At the MACE-MPA-0 (machine-learned potential) level, Au8In2SnPbSb4 in Cmmm shows a volume of 24.3 Å³/atom. Experimentally, TiBaO3 (P4mm) has a volume of 12.86 Å³/atom (diffraction). According to PBEsol, tetragonal TiBaO3 has a volume of 12.7 Å³/atom. At the PBEsol level, Al6In2P5As3 in P3m1 shows a volume of 22.5 Å³/atom. According to PBEsol, Ni3Pt4Mo in I4/mmm (P = 6 GPa) has a volume of 13.1 Å³/atom. At the HSE06 level, Cr3WNb4N4 in Amm2 ([100] axis strained uniaxially by +1%) shows a volume of 11.3 Å³/atom. At the r2SCAN level, MoAsF6 in R-3 shows a volume of 14.0 Å³/atom. According to MACE-MPA-0 (machine-learned potential), Al8Rh2Eu2SiGe3 in I4mm (P = 16 GPa) has a volume of 16.2 Å³/atom. According to PBEsol, SnInCuTe4 in I-4 has a volume of 31.4 Å³/atom. At the r2SCAN+SOC level, Zr4BN3 in Pm-3m (P = 2 GPa) shows a volume of 12.5 Å³/atom. At the optB88-vdW level, Ga2IrPtBa in I-4m2 shows a volume of 21.1 Å³/atom. According to r2SCAN+D3(BJ), GaBiSe2Te in R3m (P = 8 GPa) has a volume of 23.3 Å³/atom. As measured, C6H13ClN2 (Cmc21) has a volume of 8.63 Å³/atom (295 K, diffraction). At the r2SCAN+D4 level, C6H13ClN2 in Cmc2_1 shows a volume of 8.0 Å³/atom. In the lab, Ag (Fm-3m) shows a volume of 17.06 Å³/atom (diffraction). At the MS-PBEl level, Ag in Fm-3m shows a volume of 17.2 Å³/atom. In the lab, SiO2 (P41212) shows a volume of 14.35 Å³/atom (diffraction). According to rigid-ion Morse (force field), alpha-cristobalite SiO2 in P41212 has a volume of 13.3 Å³/atom. At the Stillinger-Weber (force field) level, Hg3SSe2 in P3m1 (+2% uniaxial strain along [0001]) shows a volume of 27.3 Å³/atom. According to r2SCAN+rVV10, InFe2Y2 in Cmmm (+0.8% isotropic strain within the (010) plane) has a volume of 20.6 Å³/atom. According to BEEF-vdW, PbRb2Sb2 in Ibam has a volume of 47.9 Å³/atom. At the vdW-DF-C09 level, AlFeMnMo in F-43m shows a volume of 12.3 Å³/atom. At the r2SCAN level, Bi4GeSe3 in P2/c shows a volume of 27.9 Å³/atom. According to PBEsol, Mo9Ta3W4 in Pm-3m (+0.8% isotropic strain within the (110) plane) has a volume of 15.9 Å³/atom. According to CHGNet 0.3.0 (machine-learned potential), CrTl2F6 in P-3m1 has a volume of 16.5 Å³/atom. At the r2SCAN level, Zn2SnCaO4 in Pmm2 shows a volume of 16.0 Å³/atom. At the r2SCAN+D3(BJ) level, Sn4S5Se2Te in P3m1 ([11-20] axis strained uniaxially by -1.5%) shows a volume of 24.7 Å³/atom. At the LDA level, VS2 in P63mc shows a volume of 15.7 Å³/atom.